MnCoNi6 (space group Pmm2), -0.75% uniaxial strain along [001] / DFT-PBEsol / lattice parameter a 4.015 Å / lattice parameter b 4.950 Å / c 4.256 Å / mass density 9.150 g/cm³ / mean distance to the closest neighbouring atom 2.439 Å / shortest Co–X distance (X in the first shell) 2.443 Å
IrRh2Co2Ni3 (space group Fmmm) / DFT-PBEsol / lattice parameter a 7.082 Å / lattice parameter b 7.284 Å / c 7.322 Å / mass density 12.17 g/cm³ / mean distance to the closest neighbouring atom 2.540 Å
Y3C2 (space group R-3m) / DFT (r2SCAN) / lattice parameter a 3.632 Å / c 28.16 Å / mass density 4.500 g/cm³ / mean distance to the closest neighbouring atom 2.435 Å / shortest C–X distance (X in the first shell) 2.385 Å / distance from C to its farthest first-shell neighbor 2.635 Å
KAuCl4 (space group P21/c), +1.6% uniaxial strain along [010] / DFT (r2SCAN) / lattice parameter a 8.667 Å / lattice parameter b 6.488 Å / c 12.20 Å / mass density 3.679 g/cm³ / mean distance to the closest neighbouring atom 2.447 Å / shortest K–X distance (X in the first shell) 3.174 Å; vs measured: KAuCl4 (P21/c): a = 8.619, b = 6.35, c = 12.169 Å (178 K, X-ray diffraction, on the paper's own axes); unstrained KAuCl4 (monoclinic, P21/c): density = 3.75 g/cm³